YbTiWO6 in P4mm by PBEsol → density 7.411 g/cm³, mean distance to the nearest neighbour 1.941 Å, lattice constant a 3.804 Å, mean distance from the Ti site to its 5 nearest neighbours 1.922 Å
tetragonal AlCo2W in P4/mmm by PBE → density 11.07 g/cm³, mean distance to the nearest neighbour 2.503 Å, lattice constant a 2.731 Å, lattice constant c 6.613 Å, mean distance from the W site to its 12 nearest neighbours 2.661 Å
CaPd2PAs in P4mm by PBE → density 6.462 g/cm³, mean distance to the nearest neighbour 2.577 Å, lattice constant a 4.182 Å, lattice constant c 5.272 Å, mean distance from the Ca site to its 16 nearest neighbours 3.280 Å
La2Ag2Ge3O10 in I4/mmm by LDA → density 7.319 g/cm³, mean distance to the nearest neighbour 1.957 Å, lattice constant a 3.630 Å, lattice constant c 30.00 Å, mean distance from the Ge site to its first shell of neighbours 1.854 Å
TaWRe in Amm2 by r2SCAN → density 18.90 g/cm³, mean distance to the nearest neighbour 2.740 Å, lattice constant a 3.179 Å, lattice constant b 4.492 Å, lattice constant c 13.56 Å, mean distance from the Re site to its 8 nearest neighbours 2.750 Å
hexagonal VTa2N3 in P-6m2 by PBEsol → density 12.69 g/cm³, mean distance to the nearest neighbour 2.157 Å, lattice constant a 2.852 Å, lattice constant c 16.90 Å, mean distance from the V site to its 6 nearest neighbours 2.090 Å
CdRuP2 in R3m by PBEsol → density 5.630 g/cm³, mean distance to the nearest neighbour 2.295 Å, lattice constant a 3.808 Å, lattice constant c 19.40 Å, mean distance from the Cd site to its 4 nearest neighbours 2.542 Å
rocksalt yttrium phosphide by PBE → density 4.372 g/cm³, mean distance to the nearest neighbour 2.834 Å, lattice constant a 5.669 Å, mean distance from the P site to its 6 nearest neighbours 2.834 Å; vs expt.: density = 4.32 g/cm³ (X-ray), a = 5.661 Å (X-ray diffraction)
zinc-blende CdSe in F-43m, +3% uniaxial strain along [001] by PBE → density 5.301 g/cm³, mean distance to the nearest neighbour 2.691 Å, shortest distance from Cd to its first shell of neighbours 2.691 Å, longest distance from Cd to its first shell of neighbours 2.691 Å, mean transverse strain -1.211 %; vs expt.: unstrained CdSe (zincblende, F-43m): density = 5.74 g/cm³ (300 K)
hexagonal PtMoS4 in P-6m2 by PBE+D3(BJ) → density 6.466 g/cm³, mean distance to the nearest neighbour 2.419 Å, lattice constant a 3.247 Å, lattice constant c 11.80 Å, mean distance from the Pt site to its 6 nearest neighbours 2.414 Å
ZnSnO2 in P4mm by PBE+D3(BJ) → density 5.352 g/cm³, mean distance to the nearest neighbour 2.076 Å, lattice constant a 3.888 Å, lattice constant c 4.436 Å, mean distance from the Zn site to its 4 nearest neighbours 2.021 Å
tetragonal perovskite lead titanate by PBEsol → density 7.997 g/cm³, mean distance to the nearest neighbour 1.999 Å, lattice constant a 3.875 Å, lattice constant c 4.190 Å, mean distance from the Pb site to its 12 nearest neighbours 2.843 Å; vs expt.: density = 7.78 g/cm³ (ceramic), a = 3.905, c = 4.156 Å (298 K, diffraction)
cubic InPbO3 in Pm-3m by PBEsol → density 8.572 g/cm³, mean distance to the nearest neighbour 2.249 Å, lattice constant a 4.154 Å, mean distance from the In site to its 6 nearest neighbours 2.077 Å
cubic WS2 (tungsten disulfide) in Pa-3 by rev-vdW-DF2 → density 8.029 g/cm³, mean distance to the nearest neighbour 2.421 Å, lattice constant a 5.898 Å, shortest distance from W to another atom 2.421 Å; vs expt.: WS2 (P63/mmc): density = 7.73 g/cm³
tetragonal ordered Sr0.5Ca0.5ZrO3 in P4/mmm by LDA → density 4.940 g/cm³, mean distance to the nearest neighbour 2.212 Å, lattice constant a 5.780 Å, lattice constant c 4.086 Å, mean distance from the Zr site to its 6 nearest neighbours 2.043 Å
orthorhombic CuPt3 in Cmmm by PBEsol → density 18.95 g/cm³, mean distance to the nearest neighbour 2.709 Å, lattice constant a 5.419 Å, lattice constant b 7.686 Å, lattice constant c 2.730 Å, mean distance from the Cu site to its 12 nearest neighbours 2.719 Å
delta-titanium nitride, ε_biax = -1.5% in the (110) plane by PBE → density 5.471 g/cm³, mean distance to the nearest neighbour 2.093 Å, shortest distance from N to its first shell of neighbours 2.093 Å, longest distance from N to its first shell of neighbours 2.118 Å, strain normal to the (110) plane 0.909 %; vs expt.: unstrained TiN (Fm-3m): density = 5.43 g/cm³ (theoretical density)
rocksalt cesium chloride by PBE → density 3.166 g/cm³, mean distance to the nearest neighbour 3.534 Å, lattice constant a 7.069 Å, mean distance from the Cs site to its 6 nearest neighbours 3.534 Å; vs expt.: density = 3.23 g/cm³ (halite type, high-temperature phase), a = 7.1 Å (rock-salt, high-temperature phase, above 445 C)
BaCaRuO4 in I4mm by PBEsol → density 5.984 g/cm³, mean distance to the nearest neighbour 2.116 Å, lattice constant a 3.858 Å, lattice constant c 12.77 Å, mean distance from the Ba site to its first shell of neighbours 2.458 Å
cubic ordered Sn0.125Si0.375Ge0.5 in P-43m, ε_biax = +2% in the (001) plane by PBEsol → density 4.383 g/cm³, mean distance to the nearest neighbour 2.459 Å, shortest distance from Ge to its first shell of neighbours 2.439 Å, longest distance from Ge to its first shell of neighbours 2.590 Å, strain normal to the (001) plane -1.679 %
orthorhombic CrTaO4 (chromium tantalate) in Cmmm by PBEsol → density 7.667 g/cm³, mean distance to the nearest neighbour 1.975 Å, lattice constant a 6.453 Å, lattice constant b 6.557 Å, lattice constant c 3.040 Å, mean distance from the Ta site to its 6 nearest neighbours 1.989 Å
W2NiPt in Pmm2 by r2SCAN → density 17.99 g/cm³, mean distance to the nearest neighbour 2.687 Å, lattice constant a 2.700 Å, lattice constant b 4.378 Å, lattice constant c 4.852 Å, mean distance from the Ni site to its 12 nearest neighbours 2.719 Å
trigonal HfVS2Se2 in P-3m1 by PBE+D3(BJ) → density 6.244 g/cm³, mean distance to the nearest neighbour 2.518 Å, lattice constant a 3.486 Å, lattice constant c 11.41 Å, mean distance from the Hf site to its 6 nearest neighbours 2.627 Å
cubic Fe3O4 (iron(II,III) oxide) in F-43m by PBEsol → density 5.339 g/cm³, mean distance to the nearest neighbour 1.924 Å, lattice constant a 8.321 Å, mean distance from the Fe site to its first shell of neighbours 1.997 Å; vs expt.: a = 8.394 Å (diffraction); Fe3O4 (Fd-3m): density = 5.18 g/cm³ (298 K)
delafossite copper scandium oxide in R-3m by PBEsol → density 4.635 g/cm³, mean distance to the nearest neighbour 1.898 Å, lattice constant a 3.198 Å, lattice constant c 17.05 Å, mean distance from the Sc site to its 6 nearest neighbours 2.106 Å; vs expt.: a = 3.216, c = 17.089 Å (3-layer polytype, diffraction)
rhombohedral PtRu in R-3m by PBEsol → density 17.35 g/cm³, mean distance to the nearest neighbour 2.712 Å, lattice constant a 2.720 Å, lattice constant c 13.27 Å, mean distance from the Pt site to its 12 nearest neighbours 2.716 Å
tetragonal TiLaO2Se in P4/mmm by PBE → density 5.961 g/cm³, mean distance to the nearest neighbour 2.296 Å, lattice constant a 4.064 Å, lattice constant c 5.023 Å, mean distance from the Se site to its 2 nearest neighbours 2.511 Å
orthorhombic TiW in Imma by PBE → density 11.79 g/cm³, mean distance to the nearest neighbour 2.702 Å, lattice constant a 3.194 Å, lattice constant b 4.518 Å, lattice constant c 9.042 Å, mean distance from the Ti site to its 8 nearest neighbours 2.801 Å
rocksalt yttrium monoselenide, ε_biax = -1% in the (001) plane by PBEsol → density 6.181 g/cm³, mean distance to the nearest neighbour 2.814 Å, shortest distance from Y to its first shell of neighbours 2.814 Å, longest distance from Y to its first shell of neighbours 2.848 Å, strain normal to the (001) plane 0.220 %
ScInAlN3 in C2/c by PBE → density 5.703 g/cm³, mean distance to the nearest neighbour 2.148 Å, lattice constant a 5.456 Å, lattice constant b 9.493 Å, lattice constant c 5.493 Å, β of the conventional cell 110.5 °
B2NAs in P-6m2 by rev-vdW-DF2 → density 3.434 g/cm³, mean distance to the nearest neighbour 1.765 Å, lattice constant a 3.057 Å, lattice constant c 6.605 Å, mean distance from the As site to its 3 nearest neighbours 1.765 Å
CuInI3Br in Cm by PBE+D3(BJ) → density 5.586 g/cm³, mean distance to the nearest neighbour 2.738 Å, lattice constant a 13.33 Å, lattice constant b 4.047 Å, lattice constant c 7.142 Å, β of the conventional cell 99.51 °